Calculations on tetragonal CaMgS₂ [P4/mmm] with PET-OMAD-S (machine-learned potential) yield a bulk modulus of 67 GPa. With DFT (PBEsol), we obtain for cubic SnZn₃Te₄ [P4̄3m] a formation energy of -0.20 eV per atom. With r2SCAN meta-GGA, we obtain for Cs2PbCl2At2 [I4/mmm] (at 6 GPa) a lattice constant a of 5.363 Å, a lattice constant c of 17.73 Å, a density of 6.276 g/cm³, a mean distance to the nearest neighbour of 3.041 Å, a shortest distance from Cs to its first shell of neighbours of 3.451 Å and a longest distance from Cs to its first shell of neighbours of 3.921 Å. Calculations on trigonal GaAl₃As₃Sb [P3m1] with DFT (PBEsol) yield a formation energy of -0.29 eV per atom. Calculations on monoclinic Sr₂AgAuO₄ [C2/m] (+1% (100) biaxial strain) with PBEsol+D3(BJ) yield a volume of 15.1 Å³ per atom. Calculations on LaAlSeS [Pm] with PET-OMAD-S (machine-learned potential) yield a bulk modulus of 60 GPa. Calculations on monoclinic Cs₃Rb₃H₃BrCl₂ [Cm] with AM05 yield a volume of 36.6 Å³ per atom. Calculations on alpha-stannous sulfide [Pnma] (at a pressure of 4 GPa) with r2SCAN meta-GGA yield a lowest optical phonon at the zone centre (negative if imaginary) of 44.76 cm⁻¹, a mean lattice thermal conductivity at 300 K of 3.001 W/(m K) and a mean lattice thermal conductivity at 300 K with a single isotope of each element of 3.074 W/(m K). Experimentally, SnS (Pnma) at ambient pressure has a thermal conductivity of 1.918 W/(m K) (polycrystal, 99% dense, 323 K, total conductivity from thermal diffusivity). Calculations on tetragonal Ti₃CuZn₂ [P4mm] with DFT (PBEsol) yield a transverse speed of sound in a polycrystal of 2.711 km/s and an elastic Debye temperature of 370.2 K. Calculations on trigonal diphosphorus triselenide (P₂Se₃) [P3̄m1] with rev-vdW-DF2 yield a bulk modulus of 41 GPa. Calculations on tetragonal tungstia (WO₃) [P4̄2₁m] (-2.25% (100) biaxial strain) with r2SCAN+rVV10 (remark: doubtful: the cells may differ in a second way, such as a distortion that only some of them made, so their differences needn't come from the stated change) yield a theoretical band gap of 1.90 eV. In the lab, unstrained WO3 (monoclinic, P21/c) shows a band gap of 2.8 eV. With HSE06 hybrid DFT, we obtain for monoclinic KNa₃H₂O₂Cl₂ [Pm] (remark: doubtful) a hole mass (harmonic mean over directions) of 2.947 m_e. With sX-LDA, we obtain for TeO3 [R-3c] (at 4 GPa) a theoretical smallest direct gap of 3.024 eV. Calculations on Ba2HFI2 [P-4m2] (-0.8% uniaxial strain along [110]) with DFT (PBEsol) yield a static dielectric constant of 9.6. With revTPSS, we obtain for trigonal SrGaAs [P3m1] (remark: doubtful: the gap is so narrow that the bands may be inverted) an electron effective mass of 0.29 electron masses. Calculations on rhombohedral Cu₂PbCl₆ [R3] with rVV10 yield a density of states within about 0.2 eV of the Fermi level of 0.751 states/eV per atom, a shear modulus (Hill average) of 5.38 GPa, a Young's modulus (Hill average) of 14.70 GPa, an elastic constant C11 of 32.10 GPa, an elastic constant C12 of 20.84 GPa and an elastic constant C13 of 10.25 GPa. Calculations on anatase (titanium(IV) oxide) ([110] axis strained uniaxially by +1%) with DD-RSH-CAM yield a theoretical band gap of 4.44 eV. As measured, unstrained TiO2 (anatase, I41/amd) has a band gap of 3.2 eV (bulk value). With HSE06 hybrid DFT, we obtain for hexagonal NiCo₂SiGe [P6̄m2] (at a pressure of 3 GPa) a volume of 11.7 Å³ per atom. With DFT (PBEsol), we obtain for monoclinic potassium sulfhydrate (KHS) [P2₁/m] (-1.2% (001) biaxial strain) a lowest optical phonon at the zone centre (negative if imaginary) of 47.97 cm⁻¹, a mean electronic relative permittivity of 3.006 and a long-wavelength refractive index (mean over directions) of 1.734. With OFR2, we obtain for tetragonal YCo₂P₂ [I4/mmm] (-0.8% (100) biaxial strain) a density of states within about 0.2 eV of the Fermi level of 0.377 states/eV per atom, a spin polarisation near the Fermi level of 4.88 %, a largest spin moment on one atom of 0.675 μB, an energy relative to the unstrained cell of 2.217 meV/atom and a mean in-plane stress, positive in tension of -2.767 GPa. With r2SCAN meta-GGA, we obtain for tetragonal TaRuNiCu [I4̄m2] a volume of 13.3 Å³ per atom. Calculations on tetragonal Ti₃NiRh₂ [P4/mmm] with HSE06 hybrid DFT yield a formation energy of -0.70 eV per atom. With DD-r2SCANH, we obtain for orthorhombic Ga₂Al₃P₃As₂ [Imm2] a theoretical smallest direct gap of 2.478 eV. Calculations on tetragonal Bi₃O₄I [P4/mmm] with r2SCAN meta-GGA yield a hole mass (harmonic mean over directions) of 1.648 m_e.